{"compound": "Hg6S3Se2Te", "space_group": "Cm", "method": "Stillinger-Weber (force field)", "cell volume per atom [Å³ per atom]": 27.4}
{"compound": "B8 FeO", "space_group": "P63/mmc", "system": "+1.5% uniaxial strain along [11-20]", "expt.": "FeO (Fm-3m): ordered moment = 4.03 μB (for Fe, for the composition Fe₀.₉₉O, at 8 K, by neutron diffraction, on a powder)", "method": "LDA", "density of states N(E) averaged over approximately EF ± 0.2 eV [states/eV per atom]": 0.880, "mean Fermi velocity ⟨vF⟩ [10⁵ m/s]": 1.808, "maximum local spin moment [μ_B]": 3.207}
{"compound": "ordered InTe0.5Se0.5", "space_group": "P4/mmm", "method": "PET-MAD-S 1.6 (machine-learned potential)", "ΔHf [eV/atom]": -0.16}
{"compound": "CoNi3Si8", "space_group": "Pmmm", "system": "+2.4% uniaxial strain along [001]", "method": "MACE-MPA-0 (machine-learned potential)", "energy relative to the unstrained structure [meV atom⁻¹]": 3.846, "uniaxial stress (tension positive) [GPa]": 3.857}
{"compound": "HfTaN2", "space_group": "P-6m2", "system": "+1.5% uniaxial strain along [0001], other dimensions held", "method": "GGA-PBEsol", "mean NN distance [Å]": 2.218, "shortest N nearest-neighbour distance [Å]": 2.203, "largest N–ligand distance in the first coordination shell [Å]": 2.263}
{"compound": "high quartz (silica)", "system": "P = 10 GPa", "expt.": "SiO2 (P6222) at ambient pressure: volume = 13.23 Å³/atom (diffraction)", "method": "non-SCC DFTB (tight binding)", "cell volume per atom [Å³ per atom]": 12.2}
{"compound": "BeCdHgSe3", "space_group": "P3m1", "method": "r2SCAN+SOC", "cell volume per atom [Å³ per atom]": 24.8}
{"compound": "HfZrTaO6", "space_group": "P3m1", "method": "GGA-PBE", "cell volume per atom [Å³ per atom]": 10.8}
{"compound": "NbMoS4", "space_group": "P-6m2", "method": "PBE+D3(BJ)", "ΔHf [eV/atom]": -1.07}
{"compound": "tetragonal tungsten(VI) oxide", "space_group": "P4/ncc", "system": "P = 2 GPa", "method": "GGA-PBEsol", "lowest zone-center optical phonon frequency (negative if imaginary) [cm^-1]": -85.61}
{"compound": "HgZnS2", "space_group": "P2", "system": "+2.4% uniaxial strain along [001], other dimensions held", "method": "GGA-PBEsol", "remark": "doubtful: the gap is so narrow that the bands may be inverted", "direction-averaged hole mass mh (harmonic mean) [m0]": 0.694}
{"compound": "ScZnAlO4", "space_group": "R3m", "method": "GGA-PBEsol", "remark": "doubtful", "direction-averaged hole mass mh (harmonic mean) [m0]": 1.753}